How well do first-principles methods describe FeP2O6 (C2/c)?

Volume
- calculated, r²SCAN+U: 12.19 Å³/atom
- expt.: 12.09 Å³/atom (295 K, diffraction)